DFT results

## BiAlO3 (#54)
Boltzmann equation in r2SCAN results
fraction of the phonon thermal conductivity carried by interband tunneling at 300 K (r2SCAN BTE): 10.69 %
max/min LTC anisotropy at 300 K (DFT-r2SCAN + BTE): 2.16
lattice thermal conductivity along the least conductive direction at 300 K (BTE, r2SCAN): 2.72 W/(m K)
mean phonon Γ/ω at 300 K (r2SCAN BTE): 2.11 %
average lattice thermal conductivity at 300 K (r2SCAN): 4.38 W/(m K)

## Sr3Lu4O9 (#155)
r2SCAN+rVV10 results
volumetric mass density: 7.58 g cm⁻³
formation energy ΔEcp relative to the most competing phases: 79 meV atom⁻¹
cohesive energy: 6.66 eV/atom

## K3TiSe3 (#14), gap: HSE06, wavelength: 193, period: 100, width: 30, height: 150
r2SCAN+rVV10 with the gap of HSE06, with independent particles results
film refractive index at 193 nm: 2.02
k_film(193 nm): 0.97

## NpCuPO (P4/nmm)
r2SCAN meta-GGA results
volumetric mass density: 9.73 g cm⁻³
formation energy ΔEcp relative to the most competing phases: -31 meV atom⁻¹
cohesive energy: 5.52 eV/atom
D(EF): 0.07 per eV per atom

## ZnInAsTe (Pmm2), temperature: 300
r2SCAN meta-GGA results
lattice thermal conductivity along the most conductive direction at 300 K (BTE, r2SCAN): 10.26 W/(m K)
isotopically pure average lattice thermal conductivity at 300 K (r2SCAN, BTE): 9.23 W/(m K)
proportion of heat-carrying phonon scattering due to four-phonon interactions in an r2SCAN BTE calculation at 300 K: 14.2 %
mean free path above which phonons carry half of the heat at 300 K (Boltzmann transport, r²SCAN): 95.3 nm
r2SCAN phonon thermal conductivity in the a direction at 300 K from Boltzmann transport theory: 9.16 W/(m K)
lattice thermal cond. κ_latt ∥ b (T = 300 K, r2SCAN, Boltzmann eq.): 10.26 W/(m K)

## Nb8Tc (#139), (110) surface
r2SCAN meta-GGA results
electron work function: 4.59 eV

## Bi2TiO5 (#36)
an optimally tuned hybrid (PBE-based) results
tuned fraction of short-range exact exchange: 21.3 %
quadratic spread of the Wannier function used to tune the functional: 1.09 Å²

## luzonite Cu3AsS4
r2SCANh results
volume per atom: 18.1 Å³ per atom
expt.: Cu3AsS4 (Pmn21): volume = 18.37 Å³/atom (diffraction)